As measured, unstrained Fe0.5Ni0.5 (alloy, Fm-3m) has a saturation moment per atom of 1.69 μB (experimental value quoted from Swartzendruber et al.). tetragonal NiFe [P4/nmm] (+2% biaxial strain in the (110) plane, other dimensions held) was studied in DFT (PBEsol), where its net magnetic moment equals 1.60 μB per atom. Within RPBE, CoCuAl2 [P-6m2] is found to have a net magnetic moment of 0.21 μB per atom.